DFT results

MACE-MPA-0 (machine-learned potential) run on Ba3ZnP2O (P4/mmm) finished: elastic constant C44 = 4.38 GPa
PET-MAD-S 1.6 (machine-learned potential) run on Al2 Ga1 P3 (No. 156) finished: elastic constant C44 = 42.11 GPa
MACE-MPA-0 (machine-learned potential) run on Cs1 Ga1 O6 Re2 (No. 123) finished: elastic constant C44 = 46.49 GPa
PET-MAD-S 1.6 (machine-learned potential) run on Hg1 S5 Zn4 (No. 119) finished: elastic constant C44 = 36.97 GPa, Poisson's ratio (Hill average) = 0.326, longitudinal speed of sound in a polycrystal = 4.659 km/s, transverse speed of sound in a polycrystal = 2.370 km/s, elastic Debye temperature = 287.7 K
GFN1-xTB (tight binding) run on hexagonal indium mononitride finished: elastic constant C44 = 22.87 GPa, Poisson's ratio (Hill average) = 0.335, Vickers hardness (empirical estimate) = 4.315 GPa, longitudinal speed of sound in a polycrystal = 4.326 km/s, transverse speed of sound in a polycrystal = 2.157 km/s, elastic Debye temperature = 278.0 K; vs lab value: nanoindentation hardness 8.8 GPa (295 K, nanoindentation on the basal faces), Debye temperature 674 K (300 K); InN (P63mc): C44 55 GPa (film, grazing-incidence inelastic x-ray scattering)
PET-OMat-S+D3(BJ) (machine-learned potential) run on Ga2 Se1 Te1 (No. 160) finished: elastic constant C44 = 11.52 GPa, Poisson's ratio (Hill average) = 0.234
SevenNet-0 (machine-learned potential) run on B1 Cl2 O3 Rb1 Zn2 (No. 155) finished: elastic constant C44 = 5.10 GPa, Poisson's ratio (Hill average) = 0.313, longitudinal speed of sound in a polycrystal = 3.685 km/s, transverse speed of sound in a polycrystal = 1.923 km/s, elastic Debye temperature = 226.8 K
PBE run on As2 In3 P1 (No. 119) finished: elastic constant C44 = 35.93 GPa, Poisson's ratio (Hill average) = 0.280, Vickers hardness (empirical estimate) = 4.117 GPa, longitudinal speed of sound in a polycrystal = 4.173 km/s, transverse speed of sound in a polycrystal = 2.305 km/s, elastic Debye temperature = 250.9 K